Computed values

We ran PBEsol on BaAu2SiSe4 (I222) and found that its transverse speed of sound in a polycrystal is 1.183 km/s and its elastic Debye temperature is 133.4 K.
When VC (P-6m2) is calculated with PBEsol, the volume is 9.1 Å³/atom. Experiment gives VC (Fm-3m) a volume of 9.14 Å³/atom (diffraction).
When C14H22CuN4 (P-1) (at 1 GPa) is calculated with PBEsol+DMFT, the largest lasting moment of a d shell in the paramagnet is 0.561 μB and the largest instantaneous moment of a d shell is 0.789 μB.
We ran PBEsol on V6CO2 (P-31m) and found that its density of states within about 0.2 eV of the Fermi level is 0.787 states/eV per atom, its shear modulus (Hill average) is 104.6 GPa, its Young's modulus (Hill average) is 276.4 GPa, its elastic constant C11 is 377.3 GPa, its elastic constant C12 is 183.1 GPa and its elastic constant C13 is 204.7 GPa.
When HfSSe (P63mc) (+1.5% uniaxial strain along [1-100]) is calculated with rev-vdW-DF2, the volume is 23.9 Å³/atom.
When In2HfC (P63/mmc) is calculated with r²SCAN, the volume is 18.5 Å³/atom.
We ran rSCAN on RbNa2P (R3m) (remark: doubtful: it includes the strain energy of another functional's geometry) and found that its formation energy is -0.36 eV/atom.
We ran PBEsol on Cu4ScInAl2S4Se4 (C2) ((100) plane strained biaxially by +2%, remaining dimensions unchanged) and found that its calculated band gap is 0.76 eV.
We ran LDA on InGaAs2 (P4/mmm) and found that its density of states within about 0.4 eV of the Fermi level is 0.545 states/eV per atom.
We ran SG4 on Nb3ZnIn2 (P4/mmm) (at the lattice parameters of Zr3ZnIn2) and found that its bulk modulus is 80 GPa.
We ran HSE06 on Rb2AuRhF6 (Fm-3m) and found that its volume is 17.3 Å³/atom.
When URhGa (P-62m) is calculated with PBEsol, the volume is 17.8 Å³/atom.
When Rb3RuH6 (Fm-3m) (external pressure of 3 GPa) is calculated with MACE-MPA-0 (machine-learned potential), the volume is 15.1 Å³/atom.
We ran PBEsol on Co5Cu (P2/m) and found that its density of states within about 0.2 eV of the Fermi level is 1.060 states/eV per atom, its spin polarisation near the Fermi level is -69.69 % and its largest spin moment on one atom is 1.602 μB.
We ran rVV10 on C14H10N2 (P21/c) and found that its volume is 9.0 Å³/atom. As measured, C14H10N2 (P21/c) has a volume of 9.51 Å³/atom (296 K, diffraction).
When Hg2Cd3Se4Te (Imm2) is calculated with PBEsol, the volume is 29.7 Å³/atom.
We ran SevenNet-l3i5 (machine-learned potential) on PbTi2SnO6 (Fm-3m) and found that its longitudinal speed of sound in a polycrystal is 6.453 km/s, its transverse speed of sound in a polycrystal is 3.508 km/s and its elastic Debye temperature is 502.8 K.
When LuMn2Sn2 (I4/mmm) is calculated with HSE06 (remark: not the ground state), the net magnetic moment is 0.00 μB/atom.
We ran PBEsol on Fe4Pt4Ni (I4/mmm) (external pressure of 8 GPa) and found that its volume is 12.7 Å³/atom.
When AlGaSe2 (Cm) is calculated with rVV10, the mean electron effective mass is 0.12 m_e.
We ran HSE06 on Na2CdPbO4 (P2/m) and found that its calculated smallest direct gap is 1.982 eV.
We ran PET-OMat-S (machine-learned potential) on CuFeCl3Br (P1) and found that its shear modulus (Hill average) is 4.63 GPa, its Young's modulus (Hill average) is 11.03 GPa, its Poisson's ratio (Hill average) is 0.191, its longitudinal speed of sound in a polycrystal is 2.042 km/s, its transverse speed of sound in a polycrystal is 1.262 km/s and its elastic Debye temperature is 134.7 K.
When YRh2Al2 (I4/mmm) (at the lattice parameters of YCo2Al2) is calculated with MACE-MPA-0 (machine-learned potential), the shear modulus (Hill average) is 34.31 GPa, the Young's modulus (Hill average) is 97.47 GPa, the elastic constant C11 is 244.2 GPa, the elastic constant C12 is 154.9 GPa, the elastic constant C13 is 202.3 GPa and the elastic constant C33 is 280.1 GPa.
We ran LDA+U on Rb2NaFeBr6 (Immm) (up-up-down spin configuration) and found that its largest spin moment on one atom is 3.981 μB and its energy relative to the parallel start is -17.90 meV per Fe atom.